First-principles data

ZrPt intermetallic [Pmma] by HISS => theoretical band gap E_g 0.00 eV [measured: ZrPt (A3): band gap 0 eV (a metal, no gap)]
AlGaB2N4 [Pm] by DFT-r2SCAN (remark: without LO-TO splitting) => ω_max(Γ) 1016 1/cm
NaRhSe2 (sodium rhodium selenide) [R-3m] by RPA@r2SCAN => formation energy from the elements -0.82 eV per atom
GaPO4 [C2221] by vdW-DF => theoretical band gap E_g 4.05 eV [measured: GaPO4 (P3121): band gap 7.1 eV]